Within PET-OMAD-S+D3(BJ) (machine-learned potential), monoclinic indium oxide [C2/m] (-1% biaxial strain in the (100) plane) is found to have a strain-induced change in total energy of 2.039 meV per atom and a mean in-plane normal stress in the tension-positive convention of -2.562 GPa. orthorhombic ordered Ge0.5Sn0.5O2 [Cmmm] was studied in DFT-LDA, where its mean atomic volume equals 11 Å³ per atom. Within DFT (PBE), B2 MgAu [Pm-3m] is found to have a mean atomic volume of 18 Å³ per atom. In experiments on MgAu (Pm-3m), the volume is 17.31 Å³/atom (diffraction). orthorhombic ordered PbZr0.5Hf0.5O3 [Pmm2] (+2% biaxial strain in the (001) plane, other dimensions held) was studied in DFT (PBEsol), where its strain-induced change in total energy equals 10.85 meV per atom and its mean in-plane normal stress in the tension-positive convention equals 6.234 GPa. tetragonal Hf2SiN4 [I-42d] (-1.2% biaxial strain in the (001) plane) was studied in DFT (PBE), where its mean atomic volume equals 12 Å³ per atom. Within DFT (PBE), monoclinic Hf2ZrNbN4 [P2/m] (+2.4% biaxial strain in the (001) plane, other dimensions held) is found to have a mean nearest-neighbor separation of 2.278 Å, a minimum first-shell coordination distance d_min of Hf of 2.257 Å and a maximum distance from Hf to its first-shell neighbors of 2.270 Å. orthorhombic YScAlN3 [Imm2] was studied in DFT-LDA, where its mean atomic volume equals 11 Å³ per atom. Within DFT-LDA, orthorhombic MnGe3S2Se2 [Imm2] (-1.5% biaxial strain in the (001) plane) is found to have a maximum local spin moment of 4.690 Bohr magnetons. Within MS2, trigonal Hf4Nb2CN5 [P-3m1] (remark: doubtful: it includes the strain energy of another functional's geometry) is found to have an E_form of -1.4 eV/atom. cubic LiBiHfTiO6 [F-43m] was studied in PET-OMat-S (machine-learned potential), where its mean atomic volume equals 13 Å³ per atom. rhombohedral GeSb2S4 [R3m] (+3% uniaxial strain along [11-20]) was studied in DFT-LDA, where its mean atomic volume equals 22 Å³ per atom. hexagonal close-packed manganese was studied in MEAM (force field), where its total energy with respect to the face-centered cubic phase equals -7.62 meV per atom.